DFT results

Q: What does HSE give for Br5CdClRbY (space group P1) (+2% uniaxial strain along [001], other dimensions held)?
A: The calculated smallest direct gap is 4.658 eV.

Task: estimate the evGW0@PBEsol result for AlGeO3 (space group P-31m) (at 5 GPa).
Answer: calculated smallest direct gap 6.653 eV

Q: What does HSE give for GaHPRb (space group P3m1)?
A: The calculated smallest direct gap is 2.580 eV.

Q: What does DD-r2SCANH give for Cd2Cl2F4InTl (space group I4mm) (at 4 GPa)?
A: The calculated smallest direct gap is 4.257 eV.

Task: estimate the LDA result for m-HfO2.
Answer: calculated smallest direct gap 3.831 eV
Measurements on HfO2 (P21/c) find a smallest direct gap of 5.61 eV (monoclinic, powder, 300 K, diffuse reflectance).

Task: estimate the SCAN result for Cu2GaS4Sc (space group I-4).
Answer: calculated smallest direct gap 1.820 eV

Q: What does PBE0 give for Li2SnGeSe3S (space group Cm)?
A: The calculated smallest direct gap is 3.046 eV.

Q: What does N12-SX give for As2Ba3Br3PSr3 (space group Cm) (+2.4% biaxial strain in the (010) plane)?
A: The calculated smallest direct gap is 2.086 eV.

Task: estimate the r2SCAN+D3(BJ)-ATM result for CsAgPtF6 (space group P312).
Answer: calculated smallest direct gap 2.747 eV

Q: What does r²SCAN give for CsLi2P (space group Pmmn)?
A: The calculated smallest direct gap is 1.310 eV.

Q: What does rMS-RPBEl give for CdS (space group P3_121)?
A: The calculated smallest direct gap is 1.237 eV.
As measured, CdS (hexagonal, P63mc) has a band gap of 2.42 eV.

Q: What does HSE12 give for AlNbO6Pb2 (space group Pmm2)?
A: The calculated smallest direct gap is 3.306 eV.

Task: estimate the WC result for Li2O (space group Fm-3m) (+0.5% uniaxial strain along [001]).
Answer: calculated smallest direct gap 4.967 eV

Q: What does evGW0@r2SCAN give for BGaP2 (space group P-4m2) (at 4 GPa)?
A: The calculated smallest direct gap is 1.577 eV.

Task: estimate the PBE0-1/3 result for As2In4NP (space group P-4m2) (remark: doubtful: the run may have ended in a false, metastable or unconverged electronic or spin state).
Answer: calculated smallest direct gap 0.653 eV

Task: estimate the HSE result for 9R-BaO3Si (+2.4% biaxial strain in the (11-20) plane, other dimensions held).
Answer: calculated smallest direct gap 5.039 eV

Q: What does HSE06+D3(BJ) give for S6SnTiZr (space group P3m1) (-1% uniaxial strain along [11-20])?
A: The calculated smallest direct gap is 1.198 eV, the energy relative to the unstrained cell is 0.945 meV/atom and the uniaxial stress, positive in tension is -1.491 GPa.

Q: What does DD-RSH-CAM give for O4SiSn (space group Cmmm) (+3% biaxial strain in the (010) plane)?
A: The calculated smallest direct gap is 4.564 eV.

Task: estimate the WC result for BeN2Sr2 (space group I4/mmm).
Answer: calculated smallest direct gap 0.832 eV

Task: estimate the HSE result for Be3MgSeTe3 (space group R3m) (-2.4% uniaxial strain along [0001], other dimensions held).
Answer: calculated smallest direct gap 2.547 eV, energy relative to the unstrained cell 5.595 meV/atom and uniaxial stress, positive in tension -3.238 GPa

Q: What does mTASK give for Ti2Pt2SnSi (space group P-4m2) (on the lattice of Ti2Pt2GeSi)?
A: The calculated smallest direct gap is 1.366 eV.

Task: estimate the GGA-PBEsol result for FrBa2F5 (space group I4/mmm) (on the lattice of FrPb2F5).
Answer: calculated smallest direct gap 5.887 eV

Q: What does PBE0 give for GaH4Rb (space group F-43m)?
A: The calculated smallest direct gap is 6.834 eV.

Q: What does vdW-DF-cx give for Al2GaInP4 (space group Pmm2)?
A: The calculated smallest direct gap is 1.584 eV.

Q: What does GW (G₀W₀@r2SCAN) give for beta-cristobalite-type GeO2 (space group I-42d) (+3% biaxial strain in the (001) plane, other dimensions held)?
A: The calculated smallest direct gap is 7.043 eV.
When unstrained GeO2 (rutile, P42/mnm) is measured, the optical gap is 5.35 eV (direct-allowed transition).

Task: estimate the HISS result for Pb2S3Sn (space group P2_1/m).
Answer: calculated smallest direct gap 0.395 eV

Q: What does HSE give for AsAu2S4Sb (space group P1) (-1% biaxial strain in the (010) plane)?
A: The calculated smallest direct gap is 2.313 eV.

Task: estimate the HSE result for LiNbO3-type GeO3Zn (space group R3c).
Answer: calculated smallest direct gap 3.683 eV

Task: estimate the BLYP result for RbSeTeY (space group R3m).
Answer: calculated smallest direct gap 2.296 eV

Task: estimate the HSE06+D3 result for AuAsS2 (space group Pm).
Answer: calculated smallest direct gap 1.348 eV

Q: What does evGW0@r2SCAN give for Ag3PS4 (space group Pmn2_1) (-0.5% biaxial strain in the (100) plane)?
A: The calculated smallest direct gap is 2.264 eV.
Experiment gives unstrained Ag3PS4 (Pmn21) an optical gap of 2.43 eV (at room temperature, by diffuse reflectance).

Task: estimate the HSE06+D3(BJ) result for TeSe2 (space group C2/m) (remark: doubtful: it relaxed to a cell whose proportions differ from the given one's by over 8%).
Answer: calculated smallest direct gap 0.895 eV